First-principles data

Pt5PdNb4 [Cmmm, No. 65] was studied in r2SCAN meta-GGA, where its mean distance from Pd to its 12 nearest neighbours equals 2.840 Å.
Within HSE06 hybrid DFT, Co substituting for Mo (site 1 of 2) in beta′-MoO3 [P21/c] (1 in 8) is found to have a computed widest gap near the Fermi level of 2.135 eV, a computed gap between filled and empty levels of 2.135 eV, a net spin moment of the cell of 3 μB and a largest spin moment on one atom of 0.723 μB. When undoped MoO3 (orthorhombic layered, Pnma) is measured, the band gap is 3.0 eV.